{"compound": "Au8Pd", "space_group": "No. 139", "method": "r2SCAN", "volume per atom [Å³/atom]": 17.2}
{"compound": "Bi4Ge3O12", "space_group": "I4/mmm", "system": "+3% uniaxial strain along [110]", "method": "r2SCAN+D3(BJ)", "volume per atom [Å³/atom]": 11.9, "lab value": "unstrained Bi4Ge3O12 (I-43d): volume = 15.34 Å³/atom (diffraction)"}
{"compound": "Pd7Sn3", "space_group": "No. 12", "system": "+3% biaxial strain in the (001) plane", "method": "PET-OMat-S (machine-learned potential)", "volume per atom [Å³/atom]": 17.4}
{"compound": "AgAuBi8", "space_group": "C222", "method": "r2SCAN", "volume per atom [Å³/atom]": 30.2}
{"compound": "HgBe4S3Se2", "space_group": "Imm2", "method": "r2SCAN", "volume per atom [Å³/atom]": 17.6}
{"compound": "C6H16Ga2Cl4N2", "space_group": "No. 2", "method": "r2SCAN+D3(BJ)", "volume per atom [Å³/atom]": 11.3}
{"compound": "As2Ga5N2P", "space_group": "No. 160", "system": "-2.4% biaxial strain in the (0001) plane", "method": "PET-OMat-S (machine-learned potential)", "volume per atom [Å³/atom]": 17.5}
{"compound": "Nb3Ni4Ru5", "space_group": "No. 47", "system": "-1% biaxial strain in the (100) plane", "method": "HSE06", "volume per atom [Å³/atom]": 13.1}
{"compound": "gallium monoselenide (GaSe)", "space_group": "No. 225", "method": "r2SCAN", "volume per atom [Å³/atom]": 20.5, "lab value": "GaSe (P63/mmc): volume = 24.13 Å³/atom (diffraction)"}
{"compound": "AlO4W", "space_group": "No. 12", "method": "LDA", "volume per atom [Å³/atom]": 9.7, "lab value": "volume = 9.78 Å³/atom (diffraction)"}
{"compound": "Cd5Hg3Se6Te2", "space_group": "R3m", "system": "+0.75% uniaxial strain along [1-100]", "method": "MACE-MPA-0 (machine-learned potential)", "volume per atom [Å³/atom]": 32.3}
{"compound": "BeMg4S5", "space_group": "No. 160", "method": "PET-OMat-S (machine-learned potential)", "volume per atom [Å³/atom]": 21.3}
{"compound": "KNbS3", "space_group": "No. 38", "system": "-1.2% uniaxial strain along [001]", "method": "optPBE-vdW", "remark": "doubtful: it relaxed to a cell whose proportions differ from the given one's by over 8%", "volume per atom [Å³/atom]": 25.3}
{"compound": "Na2O4PTl", "space_group": "No. 121", "method": "LAK", "volume per atom [Å³/atom]": 14.5}
{"compound": "rock-salt YSe", "space_group": "Fm-3m", "method": "r2SCAN", "volume per atom [Å³/atom]": 23.9, "lab value": "volume = 23.19 Å³/atom (diffraction)"}
{"compound": "6R-TaS2", "space_group": "R3m", "method": "rev-vdW-DF2", "volume per atom [Å³/atom]": 19.0, "lab value": "TaS2 (Fmm2): volume = 35.06 Å³/atom (diffraction)"}